Q: What does HSE06 give for the (11-20) surface of Pb2SSe [R-3m] (8.6 Å film)?
A: The EA is 3.20 eV.

Task: estimate the PET-OMat-S+D3(BJ) (machine-learned potential) result for a neutral Bi-site vacancy (site 2 of 3) in Bi3SbSTe5 [P1, #1] (30-atom supercell, elemental reference states).
Answer: E_form 1.83 eV

Task: estimate the EAM (force field) result for PtAg3Cu4 [R3m, #160].
Answer: bulk modulus B 123 GPa

Q: What does HSE06 give for ScSbTe3 [P2/m]?
A: The theoretical energy gap is 0.55 eV.

Q: What does PET-OMat-S+D3(BJ) (machine-learned potential) give for a 2D slab of Cd3Br4Cl2 [P-1, #2] (2L)?
A: The cleavage energy Ecl is 0.20 J/m².

Task: estimate the PBEsol result for the (11-20) facet of LaCoO3 [R-3c, #167] (t_film = 10.8 Å).
Answer: electron work function 4.89 eV

Task: estimate the PBEsol result for a Bi-on-Se substitution (next to 3 Mo) in TaMoSe4 [P-6m2, #187] (1 out of 16) (remark: doubtful).
Answer: density of states within about 0.4 eV of the Fermi energy 0.508 states/eV per atom

Task: estimate the MACE-MPA-0 (machine-learned potential) result for AuCuSn8 [C222, #21].
Answer: wavenumber of the lowest-lying optical phonon at the Brillouin zone centre (negative if imaginary) 19.42 cm^-1

Task: estimate the PBEsol result for the (10-10) surface of L11 NiCu [R-3m] (5.0 Å film).
Answer: magnetic moment per atom 0.22 μB/atom

Task: estimate the PBEsol result for Al substituting for Li (next to 4 Ag and 4 Li) in Li4Ag2PbBi [R3m] (1 in 16).
Answer: unit cell dimension a 4.720 angstrom, cell parameter along the c axis 23.29 angstrom, mean dopant-site bond length (CN = 8) 2.856 angstrom and atomic volume change ΔΩ/Ω0 0.744 %

Task: estimate the HSEsol result for Li2AgF5 [Cmcm, #63].
Answer: theoretical energy gap 2.16 eV

Task: estimate the PBEsol result for a thin (10-10)-oriented layer of MgO (slab thickness of about 12 Å).
Answer: theoretical energy gap 3.09 eV

Task: estimate the LDA result for N substituting for O (site 6 of 6) in HfZr3O8 [Pmm2] (1 in 16).
Answer: net μ_spin per cell 1 Bohr magnetons and maximum local spin moment 0.416 Bohr magnetons

Q: What does PBE+D3(BJ) give for a 2D slab of α-SnO [P4/nmm, #129] (thickness 1 layer)?
A: The EA is 2.37 eV.
In experiments on SnO (P4/nmm), the electron affinity is 3.8 eV (printed film about 4 nm thick, UPS).

Task: estimate the HSE06 result for NiAs-type CrTe.
Answer: maximum local spin moment 3.999 Bohr magnetons
In the lab, it shows an ordered moment of 2.45 μB (NiAs type, for Cr).

Task: estimate the PBE result for the (010) facet of MnP-type NiSi (t_film = 8.4 Å).
Answer: surface formation energy 1.83 J/m²

Q: What does SevenNet-l3i5 (machine-learned potential) give for ScAl2N3 [P-3m1, #164]?
A: The average volume per atom is 11.2 Å³/atom.

Task: estimate the PBE result for D0c Pt3Al.
Answer: density of states within about 0.2 eV of the Fermi energy 0.485 states/eV per atom

Q: What does LDA give for the (11-20) surface of CuInSe2 [R3m] (8.2 Å film)?
A: The ionization potential is 5.07 eV.
In experiments on CuInSe2 (I-42d), the ionisation energy is 5.65 eV (single crystal, (011) face, photoelectron spectroscopy).

Q: What does HSE06@PBE give for the (001) facet of ZnWO4 [P2/c, #13] (t_film = 5.0 Å)?
A: The ionization potential is 9.07 eV.

Task: estimate the PBE result for BaAgCuO2 [C2/c, #15].
Answer: unit cell dimension a 8.356 angstrom, length of lattice vector b 8.341 angstrom, density 6.254 g/cm³, average nearest-neighbor distance 2.041 angstrom, lattice parameter β (conventional cell) 127.1 degrees and avg. distance from Ag to its 2 NNs 2.111 angstrom

Task: estimate the PBE result for WCu [P4/mmm, #123].
Answer: heat of formation 0.37 eV per atom

Task: estimate the PBE result for a P-on-N substitution in Al4AsN3 [P-43m, #215] (1 out of 12) (remark: doubtful).
Answer: atomic volume change ΔΩ/Ω0 3.595 %

Q: What does PBE+D3 give for an Al-on-Mg substitution in MgSiO3 [C2/m, #12] (1 out of 6)?
A: The theoretical largest Eg near the Fermi energy is 3.159 eV and the theoretical occupied-unoccupied gap is 0.000 eV.
Experiment gives undoped MgSiO3 (enstatite, Pbca) a band gap of 8.8 eV (300 K, normal-incidence specular reflectance).